RuCl2(CO)2 on Ru(0001); r2SCAN+rVV10//rev-vdW-DF2 (remark: the same calculation in rev-vdW-DF2 missed its lab check); formation energy (against Ru(s), CH4(g), H2O(g), HCl(g) and H2(g)): -0.19 eV
amorphous Al2O3 with 7.2 × 10¹⁴ F atoms/cm², reaction [C6H7N]* + MoO2Cl2 → [C6H7N]·MoO2Cl2 at a full inhibitor layer of aniline (bound by aniline → aniline*; 0.9 per nm²), 1.11 nm² supercell; r2SCAN+rVV10 (remark: one patch of a glass that a learned potential made; the slab has a lower form); reacting Mo-N distance at the transition state: 2.83 Å; reacting N-Al distance at the transition state: 2.69 Å
gas-phase reaction TaCl4(OEt) → TaHCl4 + MeCHO; ωB97M(2)//PBE0-D3(BJ) (remark: not checked against measurements); reaction enthalpy at 298 K: 223.0 kJ/mol
gaseous Ir(hfac)(CO), name: carbonyl(hexafluoroacetylacetonato)iridium; ωB97M-V without VV10//ωB97X-D3(BJ) (remark: not checked against measurements); mean static electronic polarizability: 19.4 Å³
the aqueous cleavage of the Si-Si bond of Si(OSiH3)(SiH3)2-SiH3 (a cluster model of silicon under its native oxide) by water, 3 further explicit waters, in pure water, associative path; PBE0-D3(BJ)/SMD//B3LYP-D4 (remark: this method missed its lab check; the change with temperature is unreliable; a lower path may exist); log10 of the Eyring rate per bond in s⁻¹ (80 °C, in pure water): -4.4; log10 of the Eyring rate per bond in s⁻¹ (160 °C, in pure water): -2.8
amorphous SiOCN with 11% H (modelled as Si40O40N18C10H14), reaction Si-C + HF → Si-F + H-C of one molecule with one Si-C bond, at one 1.84 Å bond picked for a low transition state, with the attacked Si bonded to 2 O, 1 N and 1 C, and the leaving C to 4 Si at angles of 96°, 103° and 119° to the bond, in the product; r2SCAN+rVV10 (remark: the glass is a bond-switching model); Bader charge of the attacked Si: 3.22 e; Bader charge of the leaving C: -2.15 e; Bader charge of the molecule's F: -0.86 e; Bader charge of the transferred H: 0.03 e
Ag (elemental silver) (space group Fm-3m, cubic), free-standing [100] NW (diameter 0.46 nm), 4 atoms per period; r2SCAN; share of the bulk's bonds lost in the ideal cut (bonds of up to 3.48 Å): 58 %; share of undercoordinated atoms in the ideal cut: 100 %
diamond cubic Si (space group Fd-3m), Te on Si's site; r2SCAN with HSE06 band edges; zero phonon line (hole capture at charge +1): 0.64 eV; relaxation energy (hole capture at charge +1): 0.05 eV; emission width at 300 K (hole capture at charge +1): 0.12 eV
[GaCl3(H2O)] species in an aqueous medium, tetrahedrally coordinated, S = 0 state; B3LYP-D4/C-PCM with no outer waters; O-H bond length of the most positive H: 0.976 Å; zero-point energy: 75.3 kJ/mol; coordination number of Ga: 4
low-cristobalite SiO2 (101) facet terminated by single silanols at 4.9/nm², Hf atom (bonded to 4 Br, and to 2 O of the surface) of intact adsorbed HfBr4, 0.61 nm⁻² coverage; r2SCAN ΔSCF on r2SCAN+rVV10 geometries (remark: its lab check passed, but had no case like this; its calibration, in a metal, may not carry over; less sure for a transition metal in a compound); core-level Hf 4f7/2 binding energy (from the vacuum level of the adsorbate-free surface, calibrated to one measured line): 23.12 eV
hydroxylated m-ZrO2(-111), bridging OH coverage 4.5 nm⁻², reaction Hf(OtBu)4 → Hf(OtBu)3* + OtBu* (Hf(OtBu)4 = tetrakis(tert-butoxo)hafnium), 1.33 nm² supercell; r2SCAN+rVV10 (remark: not checked against measurements); reaction energy (from the separated reactants to the adsorbed products): -1.94 eV
gas-phase dissociative electron attachment e⁻ + AlH2(NMe2) → AlH(NMe2)⁻ + H; r2SCAN-D4//ωB97X-D3(BJ) (remark: not checked against measurements); thermochemical threshold energy at 0 K: 2.55 eV
AlH(Me-amd) on CoAl(110) terminated by both Al and Co, Me-amd: N,N'-dimethylacetamidinate; r2SCAN+rVV10//rev-vdW-DF2 (remark: the same calculation in rev-vdW-DF2 missed its lab check; the slab's lower magnetic state isn't used); formation energy (against Al(s), CH4(g), NH3(g) and H2(g)): 1.28 eV
InGaZnO4 (space group P2/m), interstitial F next to interstitial F, Ga and Zn ordered in rows, charge -1, spin 1/2, about Cs symmetry, nucleus: O with 2 Zn at 1.91 to 2.04 Å and 2 Ga at 1.93 to 2.05 Å, 2.44 Å from the atom with the most spin, mean of 2 alike; HSE06 (remark: this charge is never the stable one); principal ¹⁷O hyperfine value (smallest in size): -1.29 MHz; principal ¹⁷O hyperfine value (middle in size): -1.47 MHz; principal ¹⁷O hyperfine value (largest in size): -28.6 MHz; core-polarization part of the isotropic ¹⁷O hyperfine coupling: 7.26 MHz
non-crystalline In2O3, O atom (bonded to 3 In; to 4 In without the defect; 2.74 Å from the defect) at an O vacancy (charge +2; the missing O was bonded to 3 In; nearest metals In at 2.5 Å, In at 2.7 Å, In at 2.8 Å, In at 2.9 Å and In at 3.6 Å); LAK on r2SCAN geometries (remark: such values missed their lab check; a learned potential made the glass); quadrupole coupling C_Q of ¹⁷O: 4.78 MHz
isolated system of one neutral potassium atom and one neutral tellurium atom, lowest electronic state found, head-on collision, vs. center-of-mass energy; scalar-relativistic PBE0 (remark: not checked against measurements); distance of closest approach (at 1 eV): 2.187 Å; distance of closest approach (at 3 eV): 2.042 Å; distance of closest approach (at 10 eV): 1.773 Å; distance of closest approach (at 30 eV): 1.472 Å; distance of closest approach (at 100 eV): 1.153 Å; distance of closest approach (at 300 eV): 0.860 Å
gaseous FeCp, name: (cyclopentadienyl)iron; CCSD(T)//ωB97X-D3(BJ) (remark: not checked against measurements; a ground state's spin is unsure); vertical electron affinity: 0.66 eV; adiabatic electron affinity: 0.77 eV
Br_Se defect in a free-standing 1T-ZrSe2 monolayer; rev-vdW-DF2; most stable charge with Fermi level in mid gap: 1 e
the gas-phase reaction MoOCl4 + SiH4 → Mo(O)HCl3 + SiH3Cl; ωB97M(2)//PBE0-D3(BJ) (remark: not checked against measurements); reaction enthalpy at 298 K: -24.3 kJ/mol
SrSn3 (space group R-3m, rhombohedral), r2SCAN-relaxed structure; r2SCAN + Boltzmann transport with a constant relaxation time (remark: this method missed its lab check on Hall coefficients for a constant mean free path); ordinary weak-field Hall coefficient at 295 K (negative if electron-like) (field along a): 7.75 ×10⁻¹⁰ m³/C; ordinary weak-field Hall coefficient at 295 K (negative if electron-like) (field along c): 6.32 ×10⁻¹⁰ m³/C; ordinary weak-field Hall coefficient at 295 K (negative if electron-like) (averaged over directions): 7.28 ×10⁻¹⁰ m³/C
Mo(C6H6) bound to the (001) face of β-Mo2N terminated by both molybdenum and nitrogen; rev-vdW-DF2 (remark: this method missed its lab check); formation energy (against Mo(s), CH4(g) and H2(g)): 6.02 eV
decomposition of SiF2* to SiF* + F* over silicon-terminated C54 TiSi2(111) with additional preadsorbed silicon (17.6 atoms/nm²), surface cell area 1.36 nm²; harmonic transition-state theory on RPBE//rev-vdW-DF2 (remark: the layer has a lower arrangement that the search missed; the barrier may be far too high, as the path may not begin at the reactant's lowest pose; the surface itself rearranges; the layer rearranges into a lower form than its reference; the search may have missed a lower arrangement of the layer); log10 of the reaction probability per collision from the gas (300 °C): -1.2
clean (100)-oriented TiN surface, reaction [C2H3O2]* + WF6 → F* + [C2H3O2]WF5* at a full inhibitor layer of acetic acid (bound by AcOH → C2H3O2* + ½ H2; 5.6 per nm²), less one molecule per cell,, 1.78 nm² supercell; optB88-vdW//r2SCAN+rVV10 (remark: not checked against measurements; from a constrained structure, not a true saddle); transition-state energy (relative to the separated reactants): -0.35 eV; activation barrier (from the adsorbed state): 1.93 eV
rutile GeO2 (space group P42/mnm); PBEsol (partly with r2SCAN force constants) + Boltzmann transport (3- and 4-phonon and isotope scattering) (remark: not checked against measurements); lattice thermal conductivity at 300 K (perpendicular to c): 37.2 W/(m K); lattice thermal conductivity at 300 K (along c): 60.5 W/(m K) [measured: GeO2 (P42/mnm): thermal conductivity = 52.9 W/(m K) (film, 1100 nm, along c, 300 K, time-domain thermoreflectance)]